Computed values

Measurements on unstrained RuSb (Pnma) find a band gap of 0 eV (a metal, no gap). revTPSS predicts that RuSb (Pnma) (+0.8% (010) biaxial strain) has a theoretical bandgap energy of 0.00 eV.

rSCAN gives AlBiSe (Cmc21) (remark: doubtful: it includes the strain energy of another functional's geometry) a ΔEf of -0.49 eV/atom.

DFT (PBEsol) predicts that Ni3CoSiGe (P3m1) (under an applied pressure of 3 GPa) has a mean density of states in a window of roughly ±0.2 eV centred on EF of 0.566 states/eV per atom.

DFT (PBEsol) gives CdCu2SiS2Se2 (Fmm2) a polycrystalline shear wave velocity of 2.341 km/s and a Debye temperature derived from elastic moduli of 286.8 K.